TiPS3 (space group R-3, no. 148), under biaxial strain of +2% in the (0001) plane by PBE+D3(BJ) -> magnetic moment 0.12 μB/atom
L10 FePd (space group P4/mmm), at 7.5 GPa by r²SCAN -> magnetic moment 1.73 μB/atom; vs experimental value: Fe0.5Pd0.5 (alloy, Fm-3m) at ambient pressure: saturation moment per atom 1.604 μB